Calculated properties

Mn₂VS₄ (C2/m); TM; net magnetization 0.79 μB/atom
TiPt3Se6Te2 (P3m1), on the lattice of HfPt3Se6Te2; r²SCAN+D3(BJ); net magnetization 0.01 μB/atom
VWS₃Se (P3m1); HSE06+D3(BJ); net magnetization 0.17 μB/atom
MnCoGe (P6₃/mmc); WC; net magnetization 0.93 μB/atom [experiment: net moment = 0.927 μB/atom]